First-principles data

With SevenNet-l3i5 (machine-learned potential), we obtain for alpha-Bi2O3 (P21/c) an average volume per atom of 17 Å³/atom. When it is measured, the volume is 16.51 Å³/atom (diffraction).

Calculations on Pd$_{2}$Ru$_{3}$Ta$_{3}$ (Pmmm) (-0.75% biaxial strain in the (100) plane) with GGA-PBEsol yield an average volume per atom of 15 Å³/atom.

Calculations on C$_{30}$H$_{36}$Br$_{2}$N$_{2}$O$_{4}$ (P$\bar{1}$) (at 1.5 GPa) with rVV10 (remark: doubtful: the cell isn't fully relaxed) yield an average volume per atom of 8 Å³/atom. Experiment gives C30H36Br2N2O4 (P-1) at ambient pressure a volume of 9.52 Å³/atom (153 K, diffraction).

Calculations on distrontium iridium tetroxide (Sr$_{2}$IrO$_{4}$) (I4/mmm) with r²SCAN+D3(BJ) yield an average volume per atom of 14 Å³/atom. Experimentally, Sr2IrO4 (I41/acd) has a volume of 13.89 Å³/atom (diffraction).

Calculations on Co$_{4}$NbSi$_{4}$V$_{3}$ (Pm) with PET-OMat-S (machine-learned potential) yield an average volume per atom of 12 Å³/atom.

With MS0, we obtain for ordered Sc$_{0.4}$Al$_{0.4}$Ga$_{0.2}$N (R$\bar{3}$m) an average volume per atom of 10 Å³/atom.

Calculations on Bi$_{2}$GeTe$_{4}$ (R$\bar{3}$m) with GFN1-xTB (tight binding) yield an average volume per atom of 28 Å³/atom. When it is measured, the volume is 29.61 Å³/atom (diffraction).

Calculations on Ni3B (I-42m) with GGA-PBEsol yield an average volume per atom of 9 Å³/atom. Experiment gives Ni3B (Pnma) a volume of 9.48 Å³/atom (293 K, diffraction).

With PET-OMAD-S (machine-learned potential), we obtain for ZnGaSnSb3 (Imm2) an average volume per atom of 30 Å³/atom.

With GGA-PBEsol, we obtain for BiCoO (R$\bar{3}$m) an average volume per atom of 16 Å³/atom.

With r²SCAN+D3(BJ), we obtain for C$_{6}$H$_{10}$INO$_{2}$ (P$\bar{1}$) (at 8 GPa) an average volume per atom of 8 Å³/atom. In experiments on C6H10INO2 (P-1) at ambient pressure, the volume is 10.57 Å³/atom (293 K, diffraction).

With N12, we obtain for Ir$_{2}$Ni (P$\bar{3}$m1) (-1.5% biaxial strain in the (11-20) plane) an average volume per atom of 13 Å³/atom.

Calculations on BaCaSe$_{3}$Zn (Cm) with MACE-MPA-0 (machine-learned potential) yield an average volume per atom of 29 Å³/atom.

Calculations on Cu$_{4}$Zn$_{3}$ (Immm) (at 2.5 GPa) with HISS yield an average volume per atom of 13 Å³/atom.

Calculations on Cu$_{3}$Nb$_{4}$Rh (Pmmm) with PET-OMat-S (machine-learned potential) yield an average volume per atom of 15 Å³/atom.

Calculations on Co$_{2}$Cu (P$\bar{3}$m1) with MACE-MPA-0 (machine-learned potential) yield an average volume per atom of 11 Å³/atom.